Calculated properties

| Compound | Symmetry | Case | Functional | Average volume per atom [Å^3/atom] | measured |
|---|---|---|---|---|---|
| NaCl-type lutetium bismuthide | - | - | r2SCAN+rVV10 | 29.3 | - |
| CaZn3O4 | Pmn21 | - | r2SCAN | 12.8 | - |
| Zn2Sn2Sb3As | C2 | - | r2SCAN+rVV10 | 29.5 | - |
| MnNiAl2 | P4/mmm | - | r2SCAN | 12.7 | - |
| Pb5Te2 | R-3m | - | r2SCAN | 35.9 | - |
| GaCr12N6 | R-3 | treated as non-magnetic | r2SCAN | 9.6 | - |
| Sn3W2O9 | P6_3/m | - | r2SCAN | 19.6 | - |
| Au3Sn2Ge3As6 | I-43m | - | r2SCAN | 22.6 | - |
| BiRhO3 | R3c | - | HSE06 | 12.3 | - |
| PTO | P6_3mc | - | r2SCANh | 12.9 | PbTiO3 (P4mm): volume = 12.63 Å³/atom (diffraction) |
| Cd4In6Sb12Te | I-43m | - | r2SCAN | 38.6 | - |
| Ir2Te5 | Pnnm | - | r2SCAN+rVV10 | 24.8 | - |
| defect chalcopyrite cadmium thioaluminate | I-4 | - | r2SCAN+rVV10 | 22.3 | volume = 22.82 Å³/atom (diffraction) |
| Al2B3 | P-31m | - | r2SCAN | 9.9 | - |
| Sr7Mn4O13 | P2_1/c | - | r2SCAN+U | 14.1 | - |
| thorium(IV) phosphide | I-43d | - | r2SCAN | 23.3 | volume = 22.85 Å³/atom (diffraction) |
| NaBa8Sb7O24 | I-4m2 | - | r2SCAN+rVV10 | 14.7 | - |
| Mo2As | P4/nmm | - | r2SCAN | 15.7 | - |
| CaC2 | Pa-3 | - | HSE06 | 16.6 | CaC2 (P-1): volume = 16.32 Å³/atom (diffraction) |
| Lu6C2O2N | C2/m | - | r2SCAN | 15.1 | - |
| yttrium oxytelluride | I4/mmm | - | r2SCANh | 19.1 | - |
| ScGeTe3 | R-3 | - | r2SCAN+rVV10 | 31.1 | - |
| WMoS4 | P-6m2 | - | vdW-DF-cx | 17.7 | - |
| Li3Y13O10N6 | P4/mmm | - | r2SCAN | 13.5 | - |